Relaxed structures from a DFT study of Ba on Si's site in Si3N4 (P31c)

They can include metastable forms and reference structures, such as a clean host or a free molecule. Learned potentials proposed many of the starting structures, and made any amorphous part.

A periodic cell (BaN48Si35, charge -4), relaxed in r2SCAN with forces of up to 0.29 eV/Å left:
84
Lattice="3.8763 -6.7139 5.6197 -7.7525 0 5.6197 -3.8763 -6.7139 -5.6197" pbc="T T T"
N -3.881 -6.66 -4.017
N -2.659 -8.771 -2.612
N -6.342 -6.683 -2.616
N -2.647 -4.777 -2.446
N -1.283 -2.641 -1.351
N -1.569 -11.093 -1.324
N -5.138 -9.236 -1.315
N -8.831 -6.494 -1.342
N -1.027 -6.47 -1.262
N -5.58 -4.438 -1.253
Si -5.505 -6.169 -1.153
Si -3.564 -8.46 -1.109
N -3.909 -6.771 -1.124
Si -2.565 -5.708 -1.036
Si -1.448 -9.979 0.046
Si -6.215 -9.566 -0.016
Si -8.024 -7.28 -0.026
Si -5.312 -3.271 0.025
Si -2.326 -2.92 0.01
Si -0.208 -7.216 0.066
N -2.77 -9.054 0.159
N -6.406 -6.763 0.182
N -2.7 -4.574 0.254
N -1.248 -10.918 1.545
N -5.666 -9.026 1.543
N -8.821 -7.029 1.496
N -0.907 -6.735 1.481
N -1.704 -2.26 1.5
Si 0.43 -11.573 1.632
Si -10.373 -7.804 1.608
Si -5.51 -7.269 1.626
N -5.063 -3.999 1.556
Si -1.609 -0.507 1.607
N -4.042 -6.606 1.671
Si -3.626 -5.056 1.66
N -3.982 -11.241 2.503
N -7.823 -4.492 2.451
N 0.021 -4.292 2.566
Si -9.277 -3.514 2.615
Si -0.21 -5.954 2.723
Si -4.118 -12.912 2.8
Si -2.444 -10.583 2.814
Ba -0.162 -8.811 2.765
Si -8.037 -6.183 2.813
Si -6.256 -3.815 2.771
Si 1.621 -3.721 2.837
Si -1.404 -3.355 2.816
Si -5.262 -10.104 2.856
N -6.535 -11.289 2.989
N -6.414 -6.719 3.01
N 1.452 -6.559 2.958
N -2.64 -4.551 3.011
N -6.591 -2.128 3.02
N -2.707 -8.986 3.153
Si -6.477 -12.369 4.334
N -0.983 -6.352 4.316
N -5.615 -4.396 4.295
N -5.122 -9.344 4.413
Si -3.609 -8.458 4.418
N -3.871 -6.714 4.446
Si -5.503 -6.149 4.362
Si 2.258 -6.084 4.408
Si -2.567 -5.595 4.39
Si -7.545 -1.747 4.404
N -3.939 -2.248 5.271
N -0.038 -8.932 5.387
N -7.764 -8.954 5.535
Si -0.234 -7.207 5.634
Si -5.292 -3.268 5.574
N -6.532 -11.428 5.703
Si -6.201 -9.71 5.848
N -6.283 -6.682 5.765
N 1.412 -6.695 5.793
N -2.669 -4.549 5.774
N -6.589 -2.128 5.8
N -2.675 -8.804 5.853
N -5.278 -8.824 7.117
N -1.047 -7.032 7.145
N -5.045 -4.043 7.122
Si -5.426 -7.145 7.173
N -3.811 -6.597 7.24
Si -3.54 -4.926 7.21
Si -2.607 -7.826 7.253
N -3.922 -6.766 10.006

A periodic cell (BaN48Si35, charge -3, atomic moments summing to 0.3 μB), relaxed in r2SCAN with forces of up to 0.41 eV/Å left:
84
Lattice="3.8763 -6.7139 5.6197 -7.7525 0 5.6197 -3.8763 -6.7139 -5.6197" pbc="T T T"
N -3.882 -6.657 -4.008
N -2.653 -8.767 -2.61
N -6.354 -6.68 -2.611
N -2.605 -4.614 -2.577
N -1.602 -11.105 -1.323
N -5.133 -9.225 -1.313
N -8.831 -6.48 -1.315
N -1.031 -6.409 -1.297
N -5.585 -4.428 -1.269
N -1.2 -2.612 -1.284
N -3.885 -6.708 -1.2
Si -5.506 -6.155 -1.159
Si -3.564 -8.419 -1.121
Si -2.561 -5.616 -1.136
Si -1.511 -9.979 0.027
Si -6.208 -9.583 -0.014
Si -8.002 -7.281 -0.022
Si -0.255 -7.199 0.046
Si -5.307 -3.274 0.019
Si -2.327 -2.89 0.028
N -2.796 -9.011 0.164
N -6.385 -6.758 0.183
N -2.694 -4.549 0.205
N -1.345 -10.962 1.509
N -5.666 -9.03 1.535
N -8.8 -7.004 1.499
N -0.916 -6.724 1.471
N -1.702 -2.26 1.516
Si 0.302 -11.613 1.6
Si -10.342 -7.791 1.626
Si -5.482 -7.276 1.619
N -4.016 -6.612 1.635
Si -3.59 -5.066 1.632
N -5.022 -3.991 1.552
Si -1.625 -0.516 1.619
N -4.022 -11.255 2.508
N -7.73 -4.497 2.486
N 0.022 -4.305 2.569
Ba -0.217 -8.848 2.738
Si -0.215 -5.972 2.729
Si -4.135 -12.923 2.809
Si -2.492 -10.593 2.809
Si -5.286 -10.112 2.828
Si -7.984 -6.193 2.804
Si -6.169 -3.815 2.8
Si 1.611 -3.724 2.835
Si -9.056 -3.474 2.799
Si -1.395 -3.361 2.826
N -6.564 -11.3 3.011
N -6.379 -6.739 3.018
N 1.444 -6.613 2.975
N -2.632 -4.557 3.005
N -6.58 -2.134 3.034
N -2.748 -8.996 3.133
N -0.987 -6.35 4.32
N -5.585 -4.411 4.329
Si -6.458 -12.325 4.396
N -5.145 -9.313 4.373
Si -3.605 -8.454 4.408
N -3.864 -6.721 4.448
Si -5.493 -6.169 4.386
Si 2.254 -6.096 4.413
Si -2.566 -5.596 4.39
Si -7.471 -1.699 4.449
N -3.926 -2.25 5.279
N -0.037 -8.926 5.363
N -7.831 -8.941 5.467
Si -0.234 -7.208 5.623
Si -5.264 -3.277 5.603
Si -6.257 -9.635 5.688
N -6.512 -11.349 5.78
N -6.282 -6.765 5.769
N 1.416 -6.715 5.796
N -2.682 -4.572 5.792
N -6.544 -2.112 5.829
N -2.699 -8.831 5.861
N -1.051 -7.043 7.143
N -5.049 -4.069 7.137
N -5.469 -8.999 7.161
Si -5.471 -7.239 7.202
Si -3.565 -4.98 7.226
Si -2.59 -7.845 7.253
N -3.854 -6.677 7.252
N -3.897 -6.729 10.05
